{"formula": "SiGe", "sg": "Cm", "xc": "SCAN", "calculated band gap [eV]": 0.68, "lab value": "Si0.5Ge0.5 (alloy, amorphous): optical gap = 1.45 eV (film, hydrogenated a-Si,Ge:H, about 50 at.% Ge, glow discharge, Tauc plot)"}
{"formula": "Na2CuNbO4", "sg": "P-6m2", "case": "at 6 GPa", "xc": "PBE", "change in volume [%]": -8.851}
{"formula": "In₂GaAsSb₂", "sg": "Pmn2₁, No. 31", "xc": "PET-OMat-S (machine-learned potential)", "elastic Debye temperature [K]": 216.7}
{"formula": "HfNb₃O₈", "sg": "I4̄2m, No. 121", "xc": "PBEsol", "formation energy [eV/atom]": -2.75}
{"formula": "Fe", "sg": "Fm-3m", "xc": "TPSS", "remark": "doubtful", "elastic constant C44 [GPa]": 272.7, "Poisson's ratio (Hill average)": 0.249, "longitudinal speed of sound in a polycrystal [km/s]": 7.825, "transverse speed of sound in a polycrystal [km/s]": 4.524, "elastic Debye temperature [K]": 694.4, "lab value": "Fe (Im-3m): Poisson's ratio = 0.291 (treated as isotropic solid), longitudinal speed of sound = 5.85 km/s (plate (bulk) velocity), transverse speed of sound = 3.23 km/s (293 K, isotropic solid); Fe (α, bcc, Im-3m): Debye temperature = 467 K"}
{"formula": "PtPd2NiSi4", "sg": "Pm", "xc": "PBE", "volume [Å³/atom]": 14.5}
{"formula": "HfSi₂", "sg": "P6/mmm, No. 191", "xc": "r²SCAN", "density [g/cm³]": 8.059, "mean distance to the nearest neighbour [Å]": 2.510, "lattice constant a [Å]": 4.016, "lattice constant c [Å]": 3.461, "shortest distance from Hf to another atom [Å]": 2.893, "lab value": "HfSi2 (Cmcm): density = 8.03 g/cm³ (theoretical density)"}
{"formula": "rutile SnO₂", "sg": "P4₂/mnm, No. 136", "xc": "PBE", "volume [Å³/atom]": 12.8, "lab value": "volume = 11.91 Å³/atom (diffraction)"}
{"formula": "CSi₇", "sg": "R3, No. 146", "case": "under biaxial strain of +0.8% in the (0001) plane", "xc": "GFN1-xTB (tight binding)", "volume [Å³/atom]": 17.5}
{"formula": "B2 TiRu", "sg": "Pm-3m", "xc": "PBE", "lattice constant a [Å]": 3.081, "density [g/cm³]": 8.459, "mean distance to the nearest neighbour [Å]": 2.668, "shortest distance from Ru to its first shell of neighbours [Å]": 2.668, "longest distance from Ru to its first shell of neighbours [Å]": 2.668, "lab value": "a = 3.06 Å (CsCl type)"}
{"formula": "AlN", "sg": "Pa3̄, No. 205", "xc": "MEAM (force field)", "volume [Å³/atom]": 10.6, "lab value": "AlN (P63mc): volume = 10.43 Å³/atom (diffraction)"}
{"formula": "WZrSi₂O₈", "sg": "Pm, No. 6", "case": "at the lattice parameters of WGeSi₂O₈", "xc": "r²SCAN", "density of states within about 0.4 eV of the Fermi level [states/eV per atom]": 0.177}